{"compound": "RuPt", "space_group": "P4/mmm", "system": "+1.6% biaxial strain parallel to (001)", "method": "PET-OMAD-S (machine-learned potential)", "wavenumber of the lowest-lying optical phonon at the Brillouin zone centre (negative if imaginary) [cm-1]": 158.1}
{"compound": "Sc2TiAlO6", "space_group": "Fm-3m", "method": "PBEsol", "calculated energy band gap [eV]": 0.00}
{"compound": "MoCo4Ni3", "space_group": "P-4m2", "method": "MACE-MPA-0 (machine-learned potential)", "wavenumber of the lowest-lying optical phonon at the Brillouin zone centre (negative if imaginary) [cm-1]": 133.9}
{"compound": "LaCrGe3", "space_group": "P6_3/mmc", "system": "-3% [11-20] uniaxial strain", "method": "PBEsol", "average DOS within approximately ±0.2 eV of the Fermi level [states/eV per atom]": 0.399, "spin polarization near E_F [%]": -45.16, "highest spin magnetic moment among all atomic sites [μ_B]": 1.458, "measured": "unstrained LaCrGe3 (hexagonal perovskite, P63/mmc): ordered moment 1.4 μB (for Cr, 5 K, neutron powder diffraction)"}